Computed values

## W2MoVS8 (Pmm2, No. 25), -1% biaxial strain in the (010) plane
PBE+D3(BJ) results
near-Fermi-level density of states (DOS, window half-width ≈ 0.4 eV): 0.240 states/eV per atom
elastic strain energy: 3.216 meV atom⁻¹
average in-plane normal stress (+ tensile, − compressive): -2.897 GPa

## Sn3Ge6Si (R3m), +0.5% biaxial strain in the (0001) plane
PBEsol results
cell length a: 4.209 Å
unit-cell edge length c: 51.14 Å
density ρ: 5.206 g cm⁻³
mean nearest-neighbor separation: 2.520 Å
minimum distance from Si to its nearest neighbors: 2.404 Å
distance from Si to its farthest first-shell neighbor: 2.584 Å

## Ta5NbRu6 (C2/m, No. 12), at 6 GPa
r2SCAN results
near-Fermi-level density of states (DOS, window half-width ≈ 0.4 eV): 0.765 states/eV per atom

## trigonal Se (P3221), -0.8% biaxial strain in the (0001) plane
PBE+D3(BJ) results
elastic strain energy: 0.380 meV atom⁻¹
average in-plane normal stress (+ tensile, − compressive): -0.255 GPa

## CuSnO2 (P4mm, No. 99)
LDA results
remark: without LO-TO splitting
highest phonon wavenumber at q = 0 (without LO–TO splitting): 565 cm^-1

## stannite-type Cu2ZnSiSe4
LDA results
volume: 20 A^3/atom

## PbGe3Se4 (Pm, No. 6), +3% biaxial strain in the (001) plane
rev-vdW-DF2 results
harmonic average of the effective mass of holes over crystal directions: 0.950 m_e
elastic strain energy: 10.40 meV atom⁻¹
average in-plane normal stress (+ tensile, − compressive): 2.148 GPa

## PtPdSe2S2 (P2_1/c, No. 14)
PBEsol results
harmonic average of the effective mass of holes over crystal directions: 0.651 m_e

## TaNb3N4 (Pmm2), -1% biaxial strain in the (001) plane
PBEsol results
near-Fermi-level density of states (DOS, window half-width ≈ 0.2 eV): 0.194 states/eV per atom
elastic strain energy: 4.744 meV atom⁻¹
average in-plane normal stress (+ tensile, − compressive): -7.332 GPa

## InBP2 (R3m)
r2SCAN results
remark: without LO-TO splitting
highest phonon wavenumber at q = 0 (without LO–TO splitting): 731 cm^-1

## Ga2GeSiO7 (Cm)
revPBE results
calculated bandgap: 3.1 eV

## Li (Im-3m, No. 229)
r2SCAN results
volume: 21 A^3/atom
measured: volume 21.61 Å³/atom (293 K, diffraction)